Calculated properties

| formula | space group | functional | E_f [eV per atom] | experiment |
|---|---|---|---|---|
| Cs3HgInTeS3 | P2_1/c, no. 14 | r2SCAN | -1.06 | - |
| NaZr2CH2 | P-3m1 | r2SCAN+rVV10 | -0.58 | - |
| Al3BN4 | I-42m, no. 121 | r2SCAN | -1.35 | - |
| Th2Pd6Ge | Fm-3m | r2SCAN | -0.73 | - |
| Li6HfZr2N6 | P-31m, no. 162 | r2SCAN | -1.33 | - |
| Ag3As2O7 | P2_1/c, no. 14 | r2SCAN | -0.83 | - |
| TiV4RuAg2 | P4/nmm, no. 129 | PBEsol | -0.14 | - |
| BaAg2SiSe4 | I222, no. 23 | r2SCAN+rVV10 | -0.92 | - |
| Co2O3 | R-3c | HSE06 | -1.27 | - |
| CsCu2NbSe2S2 | P-4, no. 81 | r2SCAN+rVV10 | -0.92 | - |
| CaCoSc2SbI4 | R3m, no. 160 | r2SCANh | -1.32 | - |
| AgCuMgSiTe4 | I-4, no. 82 | r2SCAN+rVV10 | -0.31 | - |
| CsNbTeO6 | P312 | r2SCAN | -1.98 | - |
| Hg8AlSbSi2Te16 | P-4 | r2SCAN+rVV10 | -0.15 | - |
| SiS2 | P42/nmc | HSE06+D3 | -0.71 | SiS2 (Ibam): formation enthalpy -250 kJ/mol (298 K, thermochemical tables) |
| InAlSe2 | C2/c, no. 15 | r2SCAN+rVV10 | -0.76 | - |
| Sc6Cu23 | Fm-3m, no. 225 | r2SCAN | -0.18 | - |
| Ag2ZnSiTe4 | I-4, no. 82 | r2SCAN | -0.23 | - |
| NaLi11Cu6Sn5Ge | P3m1, no. 156 | r2SCAN | -0.29 | - |
| CaNb2O4 | Cmm2 | r2SCAN | -2.93 | - |
| Ho2Co2Al | Immm, no. 71 | r2SCAN | -0.32 | - |
| Hg32Be7RhSe40 | P-4, no. 81 | r2SCAN+rVV10 | -0.33 | - |
| Na3Ge5TaO14 | P321, no. 150 | r2SCAN | -2.06 | - |
| GaSn2TaO6 | R3, no. 146 | r2SCAN | -2.12 | - |